{"compound": "MgNaSb", "space_group": "P4/nmm, #129", "system": "under uniaxial strain of +2% in the [110] direction", "method": "GGA-PBEsol", "lattice parameter a [angstrom]": 4.637, "lattice parameter c [angstrom]": 7.599, "density [g/cm³]": 3.438, "⟨dNN⟩ [angstrom]": 2.981, "d_min(Na–first shell) [angstrom]": 3.161, "longest Na–neighbour distance in the first coordination sphere [angstrom]": 3.975, "experiment": "unstrained MgNaSb (P4/nmm): a = 4.653, c = 7.64 Å (diffraction)"}
{"compound": "MgPbS2", "space_group": "P3m1, #156", "system": "under 8 GPa", "method": "r²SCAN", "lattice parameter a [angstrom]": 3.842, "lattice parameter c [angstrom]": 7.603, "density [g/cm³]": 5.051, "⟨dNN⟩ [angstrom]": 2.440, "d_min(Pb–first shell) [angstrom]": 2.676, "longest Pb–neighbour distance in the first coordination sphere [angstrom]": 2.676}
{"compound": "TiAuIn2", "space_group": "P4/mmm", "method": "r²SCAN", "lattice parameter a [angstrom]": 4.327, "lattice parameter c [angstrom]": 4.098, "density [g/cm³]": 10.27, "⟨dNN⟩ [angstrom]": 2.980}
{"compound": "AgH2OCl", "space_group": "Pmma, #51", "system": "(001) plane strained biaxially by +1%", "method": "r²SCAN", "lattice parameter a [angstrom]": 6.237, "unit-cell edge length b [angstrom]": 4.114, "lattice parameter c [angstrom]": 5.429, "density [g/cm³]": 3.846, "⟨dNN⟩ [angstrom]": 1.528, "d_min(Cl–first shell) [angstrom]": 2.225}